First-principles data

| Compound | Symmetry | System | Functional | Remark | Result | experiment |
|---|---|---|---|---|---|---|
| monoclinic YFe10Si2 | C2/m, No. 12 | - | r2SCAN | - | density 6.96 g/cm³; energy above competing phases 43 meV/atom; cohesive energy 4.81 eV/atom; states at Fermi level 0.70 per eV per atom | - |
| tetragonal HfNi2B2 | I4/mmm, No. 139 | - | the bands' velocities (r2SCAN, with PBEsol's spin-orbit correction) | - | plasma energy in r2SCAN, with any correction for spin-orbit coupling 4.83 eV | - |
| rhombohedral Sb4Te2S | R-3m, No. 166 | - | r2SCAN+rVV10 | - | net magnetic moment 0.00 μB per atom | - |
| Ag2MoO4 | Fd-3m | - | DD-r2SCANH with spin-orbit coupling | - | excess of the least direct gap over the band gap by DD-r2SCANH 0.00 eV | - |
| trigonal HfTaN | P3m1, No. 156 | - | PBEsol | - | shear modulus 130 GPa; Young's modulus 332 GPa | - |
| Hf2NbMn8Al | P3m1 | u: 5.8, j: 1.1, double counting: fixed, bands: r2scan, kelvin: 600, wavelength: 5000 | r2SCAN+DMFT at 600 K with U = 5.8 eV, J = 1.1 eV and a fixed double counting | - | paramagnet's gap in DMFT's optics 0.0 eV; reflectance at 5000 nm by DMFT 82 %; absorption coefficient at 5000 nm by DMFT 24.8 per μm; weight of the conductivity under 0.5 eV by DMFT, as a share of the bands' 76 %; solar absorptance of a metal's flat surface by DMFT 38.4 %; daylight transmittance of a metal's 10 nm film by DMFT 20 % | - |
| monoclinic Zn2Al2S5 | C2, No. 5 | - | r2SCAN | - | shear modulus 30 GPa; Young's modulus 75 GPa | - |
| triclinic MgMn2(PO4)2F2 | P-1, No. 2 | - | r2SCAN+U | - | bulk modulus 94 GPa | - |
| monoclinic Li2SnSe3 | Cc, No. 9 | - | r2SCAN | - | density 3.97 g/cm³; energy above competing phases -17 meV/atom; cohesive energy 3.30 eV/atom | Li2SnSe3 (monoclinic): density 4.078 g/cm³ (single crystal, calculated from X-ray cell) |
| cubic MgIn2S4 (magnesium indium sulfide) | Fd-3m, No. 227 | - | HSE06 | - | calculated band gap 2.75 eV | - |
| Pb5ZrTi4O15 | Cmm2 | - | a fit to the RPA's screening (on r2SCAN's bands) | - | inverse range of the screening 1.38 Å⁻¹ | - |
| orthorhombic LaCoAl4 | Pmma, No. 51 | - | r2SCAN | - | bulk modulus 90 GPa | - |
| cubic Au2MnAl | Fm-3m, No. 225 | - | r2SCAN | - | shear modulus 25 GPa; Young's modulus 71 GPa | - |
| orthorhombic Sc3GaS (203) | Pnma, No. 62 | - | r2SCAN | - | work function 3.41 eV | - |
| wurtzite-stannite copper cadmium germanium sulfide | Pmn21, No. 31 | - | HSE06 | - | calculated least direct gap 1.72 eV; calculated band gap with spin-orbit coupling 1.71 eV; density 4.54 g/cm³; energy above competing phases -19 meV/atom | band gap 2.0 eV (wurtz-stannite, 300 K, average or recommended value), band gap 2.05 eV (orthorhombic wurtzite-like, quoted from earlier experiment), density 4.6067 g/cm³ (orthorhombic, from X-ray cell) |
| hexagonal HfZnGa | P-6m2, No. 187 | - | r2SCAN | - | net magnetic moment 0.00 μB per atom | - |
| Sb2S3 | P21/c | - | r2SCAN+rVV10 | - | lattice thermal conductivity in its best direction at 300 K by the Boltzmann equation in r2SCAN 3.11 W/(m K) | - |
| rhombohedral PbTiO3 (lead titanate) | R-3, No. 148 | (0001) surface | r2SCAN+rVV10 | - | ionization potential 4.74 eV | PbTiO3 (P4mm): ionisation energy 6.9 eV (valence band maximum relative to vacuum) |
| tetragonal AgGaTe2 (silver gallium telluride) | I-42d, No. 122 | - | r2SCAN | - | lattice thermal conductivity along a at 300 K by the Boltzmann equation in r2SCAN 1.69 W/(m K); lattice thermal conductivity along b at 300 K by the Boltzmann equation in r2SCAN 1.69 W/(m K); lattice thermal conductivity along c at 300 K by the Boltzmann equation in r2SCAN 1.73 W/(m K); free path beyond which half of the heat is carried at 300 K by the Boltzmann equation in r2SCAN 70.9 nm; mean lattice thermal conductivity with one isotope of each element at 300 K by the Boltzmann equation in r2SCAN 1.71 W/(m K); share of the heat-carrying phonons' scattering that is by four-phonon collisions at 300 K by the Boltzmann equation in r2SCAN 24.5 % | thermal conductivity 1 W/(m K) (chalcopyrite, 300 K) |
| mullite-type Bi2Ga4O9 | - | - | r2SCANh | without LO-TO splitting | highest zone-center phonon frequency 879 cm⁻¹ | highest zone-centre phonon 851 cm⁻¹ (powder, FTIR absorption peak) |
| monoclinic PbSiTe2 | Pm, No. 6 | - | r2SCAN+rVV10 | - | lattice thermal conductivity along a at 300 K by the Boltzmann equation in r2SCAN 1.40 W/(m K); lattice thermal conductivity along b at 300 K by the Boltzmann equation in r2SCAN 2.19 W/(m K); lattice thermal conductivity along c at 300 K by the Boltzmann equation in r2SCAN 0.97 W/(m K); free path beyond which half of the heat is carried at 300 K by the Boltzmann equation in r2SCAN 10.0 nm; mean lattice thermal conductivity with one isotope of each element at 300 K by the Boltzmann equation in r2SCAN 1.53 W/(m K); share of the heat-carrying phonons' scattering that is by four-phonon collisions at 300 K by the Boltzmann equation in r2SCAN 11.7 % | - |
| Zr5Si3N | P63/mcm | - | r2SCAN | - | mean ε2 of the transitions between bands from 800 to 2500 nm 26.0; mean absorption of a small sphere in water from 700 to 1350 nm 5.5 μm² per μm³; mean absorption of a small sphere in water from 400 to 700 nm 11.6 μm² per μm³ | - |
| CuInSnS4 | Imma | - | r2SCAN+rVV10 | - | formation energy -0.61 eV per atom | - |
| olivine-type Mn2SiS4 | Pnma | - | r2SCAN | - | free path beyond which half of the heat is carried at 300 K by the Boltzmann equation in r2SCAN 35.2 nm; share of the heat-carrying phonons' scattering that is by four-phonon collisions at 300 K by the Boltzmann equation in r2SCAN 8.0 % | - |
| orthorhombic ScVO3 | Ibca, No. 73 | temperature: 300 | Boltzmann equation in r2SCAN+U | without scattering by spins | mean lattice thermal conductivity at 300 K by the Boltzmann equation in r2SCAN+U 16.12 W/(m K); lattice thermal conductivity in its worst direction at 300 K by the Boltzmann equation in r2SCAN+U 14.95 W/(m K); ratio of the best direction's lattice thermal conductivity to the worst's at 300 K by the Boltzmann equation in r2SCAN+U 1.12 | - |
| Sr4Cu2O7 | P21/c | - | r2SCAN+rVV10 | - | net magnetic moment 0.00 μB per atom | - |
| cubic GeO2 (germanium dioxide) | I-43m, No. 217 | - | r2SCAN, of the electrons alone, at long wavelengths | - | birefringence 0.000; refractive index 1.501 | GeO2 (hexagonal, P3121): size of the birefringence 0.04; GeO2 (quartz, P3121): refractive index 1.735 |
| trigonal SbTe2 | P-3m1, No. 164 | - | r2SCAN+rVV10 | - | calculated band gap 0.00 eV | - |
| Sc4Pd3Cu | P4/mmm | - | r2SCAN with the coupling to phonons | - | Sommerfeld coefficient γ in r2SCAN, with any correction for spin-orbit coupling 14.80 mJ/(mol K²) | - |
| trigonal KIr2O6 | P-31m, No. 162 | - | r2SCAN | - | bulk modulus 59 GPa | - |
| monoclinic BiScO4 | P2/c, No. 13 | - | HSE06, with r2SCAN's spin-orbit correction | - | calculated band gap in the photodiode 2.62 eV | - |
| orthorhombic GdMgScO4 | Pnma, No. 62 | - | r2SCAN | - | density 5.97 g/cm³; energy above competing phases 75 meV/atom; cohesive energy 6.51 eV/atom | - |